Calculated properties

With r²SCAN, we obtain for TiTaGe2 (Pmmm) a mean atomic volume of 16.2 Å3/atom. With LDA, we obtain for hcp Cd (No. 194) (at 3 GPa) a mean atomic volume of 19.5 Å3/atom. Experimentally, Cd (P63/mmc) at ambient pressure has a volume of 21.59 Å³/atom (diffraction). Calculations on antifluorite Li2S (Fm-3m) with GGA-PBE yield a mean atomic volume of 15.5 Å3/atom. Experimentally, Li2S (Fm-3m) has a volume of 15.62 Å³/atom (diffraction). Calculations on SnCdS2 (No. 160) with PET-MAD-S 1.6 (machine-learned potential) yield a mean atomic volume of 29.3 Å3/atom. Calculations on zinc-blende BeSe (-2.25% equibiaxial strain in (001)) with rSCAN yield a mean atomic volume of 16.7 Å3/atom. With GGA-PBEsol, we obtain for hcp Zn (No. 194) (remark: doubtful) a mean atomic volume of 14.2 Å3/atom. In experiments on it, the volume is 15.21 Å³/atom (diffraction). With GGA-PBEsol, we obtain for Li2RhIn (F-43m) a mean atomic volume of 15.1 Å3/atom. With GFN1-xTB (tight binding), we obtain for fcc Ti a mean atomic volume of 18.4 Å3/atom. Experimentally, Ti (P63/mmc) has a volume of 17.64 Å³/atom (diffraction). With GGA-PBE, we obtain for Al7Mg (No. 187) a mean atomic volume of 17.2 Å3/atom. With Stillinger-Weber (force field), we obtain for Cd2TeS (No. 8) a mean atomic volume of 29.1 Å3/atom. Calculations on Ag2NbTa (No. 123) with GGA-PBE yield a mean atomic volume of 17.7 Å3/atom. Calculations on ScCaSiH (No. 187) with GGA-PBE yield a mean atomic volume of 19.2 Å3/atom. With GGA-PBEsol, we obtain for MgAgAs-type SnAuSc a mean atomic volume of 22.0 Å3/atom. In experiments on it, the volume is 22.04 Å³/atom (diffraction). With r²SCAN, we obtain for CuPt-type AlInP2 a mean atomic volume of 23.0 Å3/atom. Calculations on rock-salt TlCl (No. 225) with r²SCAN yield a mean atomic volume of 33.2 Å3/atom. In experiments on TlCl (Pm-3m), the volume is 29.68 Å³/atom (diffraction). With r²SCAN, we obtain for NbTaP2 (No. 123) a mean atomic volume of 16.1 Å3/atom. Calculations on LuBr2 (No. 225) with AM05 yield a mean atomic volume of 26.3 Å3/atom. Calculations on CdBaO2 (No. 123) with PET-OMAD-S (machine-learned potential) yield a mean atomic volume of 17.2 Å3/atom. Measurements on CdBaO2 (Pnma) find a volume of 16.86 Å³/atom (diffraction). Calculations on ilmenite-type MgSnO3 (R-3) with GGA-PBE yield a mean atomic volume of 11.7 Å3/atom. With PET-OMAD-S (machine-learned potential), we obtain for monoclinic Ga2S3 (Cc) a mean atomic volume of 21.3 Å3/atom. When it is measured, the volume is 21.34 Å³/atom (294 K, diffraction). Calculations on rock-salt CaTe with PET-OMAD-S (machine-learned potential) yield a mean atomic volume of 31.1 Å3/atom. Measurements on it find a volume of 31.93 Å³/atom (diffraction). With r²SCAN, we obtain for zinc-blende AlAs (+1.6% equibiaxial strain in (111)) a mean atomic volume of 23.4 Å3/atom. Experimentally, unstrained AlAs (F-43m) has a volume of 22.67 Å³/atom (diffraction). With GFN1-xTB (tight binding), we obtain for SnGe (No. 216) (-1.5% equibiaxial strain in (001)) a mean atomic volume of 28.0 Å3/atom. With rev-vdW-DF2, we obtain for In2RhLi (No. 225) a mean atomic volume of 17.4 Å3/atom.